Calculated properties

Calculations on CuSn3 intermetallic [Pm-3m, cubic] with PET-OMat-S (machine-learned potential) yield a ΔEf of 0.19 eV/atom.
Calculations on ordered GaP0.25As0.5Sb0.25 [R3m, rhombohedral] with PET-MAD-S 1.6 (machine-learned potential) yield a V/N of 23.6 Å³/atom.
Calculations on CsCl-type AlIr with DFT (PBEsol) yield a mean Fermi speed of 4.612 10⁵ m/s.
Calculations on Pb2Sc2Se5 (lead scandium selenide) [P-3m1, trigonal] (P-3m1 order with 43% unlike pairs) with DFT (PBE) (remark: doubtful) yield an average DOS within approximately ±0.4 eV of the Fermi level of 0.198 states/eV per atom.
Calculations on MnPd2Li intermetallic [Fm-3m, cubic] (on the lattice of MnPd2Sb) with MS2 yield a net spin moment of 1.19 μ_B/atom.
With DFT (PBEsol), we obtain for Ru2CoNi intermetallic [Fm-3m, cubic] (at 6 GPa) a unit cell dimension a of 5.735 Å, a volumetric mass density of 11.26 g/cm^3, a mean nearest-neighbour distance of 2.483 Å and an average Ru-site bond length (8 nearest neighbors) of 2.483 Å.
With PET-OMAD-S (machine-learned potential), we obtain for In3SbS3 [R3c, rhombohedral] a lowest optical phonon frequency at Γ (imaginary shown as negative) of 43.87 1/cm.
With DFT (PBEsol), we obtain for Sn2Si3CGe4 [R3m, rhombohedral] an average DOS within approximately ±0.2 eV of the Fermi level of 0.105 states/eV per atom.
With MACE-MPA-0 (machine-learned potential), we obtain for alpha-gallium orthoarsenate [P3_121, trigonal] (+1.5% biaxial strain in the (11-20) plane) an elastic strain energy of 1.494 meV atom⁻¹ and a mean in-plane stress (negative in compression) of 1.042 GPa.
Calculations on MnBr2 (manganese dibromide) [C2/m, monoclinic] (+0.8% biaxial strain in the (001) plane) with LDA+U yield a net spin moment of 0.00 μ_B/atom.
With revTPSS, we obtain for Hf2ZrNbO8 (hafnium zirconium niobium oxide) [Amm2, orthorhombic] (remark: doubtful) an average DOS within approximately ±0.4 eV of the Fermi level of 0.304 states/eV per atom.
With DFT (PBEsol), we obtain for HfZrN (hafnium zirconium nitride) [Cmmm, orthorhombic] (-2.4% biaxial strain in the (100) plane, other dimensions held) a mean nearest-neighbour distance of 2.197 Å, a smallest first-neighbour distance of nitrogen of 2.195 Å and a maximum distance from N to its first-shell neighbors of 2.204 Å.
With DFT (PBEsol), we obtain for TaMo2N3 (tantalum molybdenum nitride) [P-3m1, trigonal] an average DOS within approximately ±0.2 eV of the Fermi level of 0.558 states/eV per atom.
Calculations on Ca2TiNbO6 (calcium titanium niobium oxide) [P4/mmm, tetragonal] with SevenNet-0 (machine-learned potential) yield a ΔEf of -2.90 eV/atom.
With HSE06@PBE, we obtain for In2SeS [Cm] a computed bandgap of 1.16 eV.
With MACE-MPA-0 (machine-learned potential), we obtain for Au2SrSnO4 (gold strontium tin oxide) [P-3m1, trigonal] a K0 of 58 GPa.
With DFT-LDA, we obtain for PbSc4Te7 (lead scandium telluride) [P-3m1, trigonal] a computed minimum vertical band gap of 0.849 eV.
Calculations on MgPbSSe [P4/mmm, tetragonal] (on the lattice of PbCdSSe) with DFT (PBEsol) yield a computed bandgap of 0.00 eV.
Calculations on ordered Si0.5Ge0.25Sn0.25 [R3m, rhombohedral] (+1.6% uniaxial strain along [1-100]) with GFN1-xTB (tight binding) yield a lowest optical phonon frequency at Γ (imaginary shown as negative) of 41.38 1/cm.
With LAK, we obtain for In2AlP3 (indium aluminum phosphide) [P-3m1, trigonal] (P-3m1 order with 33% unlike pairs) an average DOS within approximately ±0.4 eV of the Fermi level of 0.334 states/eV per atom.
With AM05, we obtain for ordered Ge0.625Si0.375 [P3m1, trigonal] (+3% biaxial strain in the (0001) plane) a computed bandgap of 0.00 eV.
With DFT (PBEsol), we obtain for Ru4Ir intermetallic [Cm, monoclinic] (-3% uniaxial strain along [010]) a unit cell dimension a of 9.794 Å, a unit-cell edge length b of 2.619 Å, a c-axis length of 10.36 Å, a volumetric mass density of 14.95 g/cm^3, a mean nearest-neighbour distance of 2.618 Å and a smallest first-neighbour distance of iridium of 2.619 Å.
Measurements on PbCsClBr2 (alloy, Pnma) find a band gap of 2.59 eV. With PBE0, we obtain for PbCsClBr2 [P4/mmm, tetragonal] a computed minimum vertical band gap of 2.768 eV.
Calculations on CdSnGe2N4 [Cm, monoclinic] with DFT (PBEsol) yield a V/N of 13.5 Å³/atom.
With vdW-DF-cx, we obtain for Sr2ZrSnO6 (strontium zirconium tin oxide) [I4/m, tetragonal] (+1.5% biaxial strain in the (001) plane) a CBM effective mass of 0.49 m_e.
Calculations on ZrTi2PdSi4 (zirconium titanium palladium silicide) [Pm, monoclinic] (+0.5% biaxial strain in the (010) plane) with DFT (PBEsol) yield a V/N of 15.3 Å³/atom.
Calculations on Ag2FBr [Amm2, orthorhombic] (at 12 GPa) with DFT (PBEsol) (remark: doubtful) yield a unit-cell edge length b of 3.563 Å.
Calculations on wurtzite AlP [P63mc] with PW91 yield an elastic stiffness constant C33 of 168.9 GPa and an elastic stiffness constant C44 of 37.20 GPa.
With GFN1-xTB (tight binding), we obtain for GeSi5 [Imm2, orthorhombic] (+3.6% shear strain between [100] and [001]) (remark: doubtful: the gap is so narrow that the bands may be inverted) a CBM effective mass of 0.34 m_e.
Calculations on a 2D slab of InBi2SbS6 with r2SCAN+D3(BJ) (remark: doubtful) yield an ionization potential of 6.06 eV.
With PET-OMat-S (machine-learned potential), we obtain for Cu2AlSb (copper aluminum antimonide) [Pmn2_1, orthorhombic] (-1.5% uniaxial strain along [001]) an elastic strain energy of 1.190 meV atom⁻¹ and a uniaxial stress (tension positive) of -1.606 GPa.
With DFT (PBEsol), we obtain for Sr2HfSnO6 [Fm-3m] (at 6 GPa) a volumetric mass density of 7.196 g/cm^3, a mean nearest-neighbour distance of 2.182 Å and an average Sr-site bond length (4 nearest neighbors) of 2.851 Å.